tetragonal Sr2Mn2OTe2F2 (space group I4/mmm), [110] axis strained uniaxially by -1.5% / PBEsol+SOC / magnetic moment: 0.00 μB per atom
MnFeB2 (space group Amm2) / WC / magnetic moment: 0.86 μB per atom; vs experiment: MnFeB2 (alloy, Pnma): saturation moment per atom = 0.6816 μB (magnetometry)